First-principles data

| Formula | Space group | System | Method | Remark | Result | expt. |
|---|---|---|---|---|---|---|
| MnC18N5H16O4 | P-1, No. 2 | +1.5% [001] uniaxial strain | mBEEF | doubtful | harmonic mean of the directional hole effective masses 1.452 m_0 | - |
| Fe5CoNi2 | I4/mmm | - | MEAM (force field) | - | average volume per atom 12 Å³/atom | - |
| GeSb | R3m | - | r2SCAN+rVV10 | - | density of electronic states g(E) within roughly 0.2 eV on either side of the Fermi level 0.069 states/eV per atom; Voigt–Reuss–Hill shear modulus 20.19 GPa; Young's modulus (Voigt–Reuss–Hill average) 49.53 GPa; second-order elastic constant C11 98.46 GPa; second-order elastic constant C12 28.47 GPa; second-order elastic constant C13 14.21 GPa | - |
| Mo5Fe | C2/m, No. 12 | - | PBEsol | - | average volume per atom 15 Å³/atom | - |
| C6H14Cl4CoN2 | P21/c, No. 14 | - | SevenNet-0+D3(BJ) (machine-learned potential) | - | average volume per atom 11 Å³/atom | volume 10.79 Å³/atom (120 K, diffraction) |
| Au4Li3 | Immm, No. 71 | - | HSE06 | - | average volume per atom 16 Å³/atom | - |
| Hf2RuPdP2 | I-42d | - | PET-MAD-S 1.6 (machine-learned potential) | - | average volume per atom 18 Å³/atom | - |
| Ba2LaBiO6 | R-3, No. 148 | - | HSE06 | - | heat of formation -2.5 eV atom⁻¹ | - |
| Cs2InSb | P21/m, No. 11 | +0.5% [010] uniaxial strain | AM05 | doubtful | average electron effective mass 0.61 m_0 | - |
| YHg2Al2 | I4/mmm, No. 139 | - | HSE06 | - | computed bandgap energy 0.0 eV | - |
| W2Ir3Ru3 | P-3m1, No. 164 | - | r²SCAN | - | average volume per atom 14 Å³/atom | - |
| W6CoPtNi4 | Amm2, No. 38 | at the lattice parameters of Fe6CoPtNi4 | PBEsol+DMFT | - | max. long-lived d moment (PM state) 0.145 μB; highest instantaneous on-site magnetic moment of the d electrons 1.413 μB; quasiparticle mass enhancement 1/Z 1.134 | - |
| Mn2Ga2AlIn | Cm, No. 8 | - | PBEsol | - | density of electronic states g(E) within roughly 0.4 eV on either side of the Fermi level 0.577 states/eV per atom; spin polarization near EF -6.99 %; maximum site-projected spin moment 1.682 μB; energy difference ΔE with respect to the Amm2 ordered configuration 1.871 meV per atom | - |
| HfZr2TiS8 | C222 | - | PBEsol | - | average volume per atom 22 Å³/atom | - |
| TiNi5Cu2 | I4/mmm, No. 139 | +1.6% (001) biaxial strain, out-of-plane dimension fixed | PBEsol | doubtful: the average over energy may be far from the value at the Fermi level itself, and can even change the other way | density of electronic states g(E) within roughly 0.2 eV on either side of the Fermi level 0.720 states/eV per atom | - |
| K2BaIrO4 | I-4m2, No. 119 | - | PBEsol | - | average electron effective mass 2.42 m_0 | - |
| CaAuGa6 | P4/mmm, No. 123 | 20 GPa | r²SCAN | - | density of electronic states g(E) within roughly 0.2 eV on either side of the Fermi level 0.123 states/eV per atom | - |
| TiAu4 | C2/m | - | PET-MAD-S 1.6 (machine-learned potential) | - | average volume per atom 17 Å³/atom | - |
| Na2ThP2 | P-3m1 | - | MACE-MPA-0 (machine-learned potential) | - | compression modulus 46 GPa | - |
| RhZn2Ga | P21/m, No. 11 | - | PET-MAD-S 1.6 (machine-learned potential) | without LO-TO splitting | ω_max(Γ) 253 cm⁻¹ | - |
| Ta2Pt | I4/mcm, No. 140 | - | EAM (force field) | - | average volume per atom 18 Å³/atom | - |
| Fe6PtPdNi2 | P4mm, No. 99 | (001)-plane biaxial strain: -4.5% | HSE06 | - | computed bandgap energy 0.0 eV | - |
| Ge4Si5C3 | Pm, No. 6 | 12 GPa | r²SCAN | - | a 5.999 Å; length of lattice vector b 3.437 Å; cell parameter along the c axis 8.486 Å; mass per unit volume 4.433 g/cm^3; mean nearest-neighbour distance 1.994 Å; minimum first-shell distance around C 1.865 Å | - |
| Rb2PdH6 | Fm-3m, No. 225 | (001)-plane biaxial strain: +0.5% | r²SCAN | doubtful | harmonic mean of the directional hole effective masses 3.962 m_0 | - |